DFT results

r2SCAN meta-GGA predicts that hexagonal BiTa7O19 in P-6c2 has a crystallographic density Dx of 8.78 g/cm3, an energy relative to competing phases of -10 meV per atom and a cohesion energy of 7.10 eV/atom.

r²SCAN+rVV10 gives monoclinic Li2Mg2GaAlN4 in P2_1 a net magnetization of 0.00 μB per atom.

G0W0 with the Bethe-Salpeter equation (from r²SCAN) gives triclinic (Te2S2)(SO3F)2 in P-1 a calculated optical gap E_opt from G_0W_0 plus the Bethe-Salpeter equation of 2.25 eV, a lowest direct excitonic transition energy from G₀W₀ and the Bethe–Salpeter equation of 2.25 eV and a calculated Eb of the optical-gap exciton of 0.90 eV.

r²SCAN+rVV10 predicts that Y2HfGeTe6 in C2/m has a heat of formation of -1.08 eV/atom.

r2SCAN meta-GGA gives tetragonal SrMg2Pd2(112) surface in I4/mmm an E_vac − EF of 3.48 eV.

r²SCAN+rVV10 predicts that Ag2SiTe3 in Cmc21 has a net magnetization of 0.00 μB per atom.

r2SCAN meta-GGA gives monoclinic LaMg11Zn in C2/m a crystallographic density Dx of 2.60 g/cm3, an energy relative to competing phases of 2 meV per atom, a cohesion energy of 1.96 eV/atom and a density of states at the Fermi energy of 0.36 per eV per atom.

Experiment gives Ag3Sn2Si3P6 (I-43m) a volume of 19.60 Å³/atom (diffraction). r²SCAN+rVV10 gives cubic Ag3Sn2Si3P6 in I-43m a mean atomic volume of 19.9 Å³/atom.

a learned potential, at 300 K with vibrations, on a structure that the potential relaxed and DFT didn't gives cubic Cs2CaCdF6 in Fm-3m a finite-temperature volume V at 300 K (MLIP, vibrations included) of 18.11 Å³/atom.

r²SCAN+rVV10 predicts that rhombohedral Be4Al3Si5C7N3 in R3m has a calculated band gap of 1.05 eV.

r²SCAN+U gives tetragonal Ac2CuO4 in P4/nmm a heat of formation of -2.88 eV/atom.

r²SCAN+U gives monoclinic BaW2O6 in C2/m (remark: the magnetic order is undecided) a largest site-resolved magnetic moment of 0.45 μ_B, a μ0M of 0.17 T and a magnetic energy difference ΔE = E_other − EFM (lowest-energy other order) of 0.0 meV per magnetic atom.

r2SCAN meta-GGA predicts that cubic RbMgBO3 in P2_13 has a heat of formation of -2.62 eV/atom.

r2SCAN meta-GGA predicts that Hf3ZrO8 in P1 has an ion-clamped dielectric constant of 4.62, a min. optical phonon freq. of 112 cm^-1 and a highest phonon frequency at Γ with the non-analytical term correction of 804 cm^-1.

DFT (PBEsol) predicts that monoclinic Y9HgTaWMo4O32 in P2 has a crystallographic density Dx of 6.30 g/cm3 and an energy relative to competing phases of 31 meV per atom.

r2SCAN meta-GGA gives Mg7Si8O22(O2) in C2/m a net magnetization of 0.00 μB per atom.

a learned potential, quasi-harmonic to first order, on a structure that the potential relaxed and DFT didn't predicts that cubic Sr2AuBi in Fm-3m has a direction-averaged linear CTE at 300 K (MLIP) of 19.1 10⁻⁶/K, an average Grüneisen parameter at 300 K from a machine-learning potential of 1.77, a thermal pressure coefficient at 300 K from a machine-learning potential of 2.36 MPa/K, a MLIP-predicted coefficient of thermal expansion αa at 300 K of 19.1 10⁻⁶/K, a b-axis CTE at 300 K (ML potential) of 19.1 10⁻⁶/K and a thermal expansion coefficient along the c axis at 300 K from a machine-learned potential of 19.1 10⁻⁶/K.

r2SCAN meta-GGA gives FeCoSi4 in R-3m a calculated band gap of 0.00 eV.

r²SCAN+rVV10 predicts that Na2Pd3PtSe6 in P-3m1 has a mean atomic volume of 22.1 Å³/atom.

HSE06, on the structure from r²SCAN, of the electrons alone, at long wavelengths gives hexagonal lithium peroxide a refractive index from the HSE06 hybrid functional of 1.654 and an optical birefringence from the HSE06 hybrid functional of 0.276.

r2SCAN meta-GGA predicts that orthorhombic BC2P in Pna2_1 has a bulk modulus of 283 GPa.

As measured, NbH (phase not stated) has a density of 7.6 g/cm³. r²SCAN+D4 gives rhombohedral niobium monohydride (NbH) in R-3m a crystallographic density Dx of 7.25 g/cm3, an energy relative to competing phases of 141 meV per atom and a density of states at the Fermi energy of 0.31 per eV per atom.

r2SCAN meta-GGA gives orthorhombic Ag3Au2In in Pmmm an rms Fermi velocity of 12.98 10⁵ m/s, a ħω_p,a of 7.88 eV, a plasma frequency along the b axis of 8.13 eV and a c-axis plasma energy ħω_p of 7.20 eV.

r2SCAN meta-GGA gives Mg2Cd4Ge2Te3Se5 in P3m1 a mean atomic volume of 28.6 Å³/atom.